Calculated properties

When HfSeH2 (R3m) is calculated with r²SCAN (remark: doubtful), the effective mass of electrons is 0.32 m_0.
When the lanthanum nickel germanide LaNi₂Ge (R3̄m) is calculated with r²SCAN, the mean atomic volume is 18.0 Å^3/atom.
We ran GW (G0W0 from PBEsol) on the barium zirconium tin oxide Ba₂ZrSnO₆ (P4/mmm) and found that its calculated E_g (direct) is 4.251 eV. Experimentally, BaZr0.5Sn0.5O3 (alloy, Pm-3m) has a band gap of 4.2 eV (UV-vis diffuse reflectance at room temperature).
We ran PET-OMat-S (machine-learned potential) on intermetallic V₃Co₆ZnGa₂ (Immm) and found that its mean atomic volume is 11.9 Å^3/atom.
We ran EAM (force field) on ordered W₀.₅Mo₀.₅ (Cmmm) and found that its mean atomic volume is 15.8 Å^3/atom.
We ran r²SCAN on FeCaSrBaO₅ (Imm2) (under 8 GPa pressure) (remark: doubtful: the cell isn't fully relaxed) and found that its net magnetic moment μ is 0.44 μB/atom.
We ran HSE on Na₂Cs₂OIBr (I4mm) and found that its calculated band gap is 2.79 eV.
When TaWV2S8 (P3m1) is calculated with r2SCAN+D3(BJ) (remark: without LO-TO splitting), the ω_max(Γ) is 436 cm^-1.
When NiB (Cmcm) (-4.5% uniaxial strain along [010], other dimensions held) is calculated with GGA-PBEsol, the density of states within about 0.2 eV of the Fermi energy is 0.286 states/eV per atom, the average v_F is 4.498 10⁵ m/s, the strain energy per atom is 29.32 meV/atom and the uniaxial stress (+ tensile, − compressive) is -28.49 GPa.
When the copper silver indium sulfide CuAgIn₂S₄ (I4̄) is calculated with DFT-LDA, the enthalpy of formation is -0.59 eV/atom.
When SnTi₂CaSrO₈ (Cm) is calculated with SCAN0, the calculated E_g (direct) is 5.888 eV.
We ran r²SCAN on RuRh2Zn (Cmmm) and found that its calculated band gap is 0.00 eV.
When ZnCdSi₂P₄ (I4̄) is calculated with GGA-PBEsol, the effective mass of electrons is 0.46 m_0.
We ran GGA-PBEsol on intermetallic Sc₃AlIr₄ (Im3̄m) and found that its density of states within about 0.4 eV of the Fermi energy is 0.228 states/eV per atom, its polycrystalline shear modulus in the Voigt-Reuss-Hill approximation is 90.82 GPa, its Young's modulus E in the Hill approximation is 236.4 GPa, its highest phonon frequency at q = 0 for the cell used in the calculation is 321.6 cm^-1, its ScIr–AlIr mixing energy (Pm3̄m endmembers as reference) is 3.468 meV/atom and its Poisson's ratio (Voigt–Reuss–Hill average) is 0.301.
When the magnesium zinc oxide Mg₃Zn₄O₇ (R3m) (+3% (0001) biaxial strain) is calculated with GGA-PBEsol, the mean atomic volume is 12.3 Å^3/atom.
We ran HSE12s on SrCaNCl (P63mc) and found that its calculated E_g (direct) is 3.372 eV.
We ran PET-OMat-S (machine-learned potential) on MgTlBiCl6 (P312) (+1.2% biaxial strain in the (11-20) plane) and found that its mean atomic volume is 32.8 Å^3/atom.
We ran GGA-PBEsol on TaTi2N3 (P63mc) and found that its bulk modulus K is 226 GPa.
When Sr₂GeO₄ (P2₁/m) is calculated with HSE, the enthalpy of formation is -2.51 eV/atom.
When intermetallic TaNi₆Al (P4/mmm) is calculated with GGA-PBEsol, the stiffness matrix element C33 is 322.5 GPa, the stiffness matrix element C44 is 150.8 GPa, the Poisson's ratio (Voigt–Reuss–Hill average) is 0.277, the longitudinal sound speed in the polycrystalline material is 6.098 km/s, the transverse sound velocity v_t of the polycrystalline aggregate is 3.387 km/s and the Debye characteristic temperature from elastic data is 499.3 K.
We ran GGA-PBEsol on the magnesium indium telluride MgIn₂Te₄ (I4/m) and found that its directionally averaged hole effective mass (harmonic mean) is 0.482 m_0, its polycrystalline shear modulus in the Voigt-Reuss-Hill approximation is 11.82 GPa, its Young's modulus E in the Hill approximation is 29.17 GPa, its stiffness matrix element C11 is 28.52 GPa and its stiffness matrix element C12 is 9.67 GPa.
When CaAuAgGeTe₄ (I4̄) is calculated with HSE, the effective mass of electrons is 0.13 m_0.
We ran HSE on the aluminum oxide Al₂O₃ (Pnma) and found that its calculated E_g (direct) is 5.511 eV. Experiment gives Al2O3 (α, R-3c) a band gap of 8.8 eV (300 K).
When AgNi (Pm-3m) is calculated with HSE, the mean atomic volume is 14.0 Å^3/atom.
We ran GGA-PBEsol on CuAu-ordered InCuS₂ (P4̄m2) (+1% (100) biaxial strain) and found that its mean atomic volume is 21.0 Å^3/atom. When unstrained InCuS2 (I-42d) is measured, the volume is 21.04 Å³/atom (diffraction).
We ran DFT-LDA on ZrVW2 (P4/mmm) (on the lattice of NbVW2) and found that its density of states within about 0.2 eV of the Fermi energy is 1.059 states/eV per atom and its average v_F is 4.852 10⁵ m/s.
We ran r²SCAN on BaCa3Te4 (P4/mmm) (remark: without LO-TO splitting) and found that its ω_max(Γ) is 197 cm^-1.
When rock-salt CdO is calculated with PET-OMat-S (machine-learned potential), the mean atomic volume is 13.7 Å^3/atom. When it is measured, the volume is 12.94 Å³/atom (diffraction).
When BeZn2S3 (P3m1) (at 1 GPa) is calculated with r2SCAN+D4, the mean atomic volume is 17.5 Å^3/atom.
When CH₅NO₂ (Pc) is calculated with DFT-LDA, the calculated band gap is 4.36 eV.
When α-RbN₃ is calculated with HSE, the calculated band gap is 5.57 eV.
We ran DFT-LDA on Pb₂Ag₄S₂Te₃Se (P1) (lattice fixed to that of Ag₄Sn₂S₂Te₃Se) and found that its density of states within about 0.4 eV of the Fermi energy is 0.572 states/eV per atom.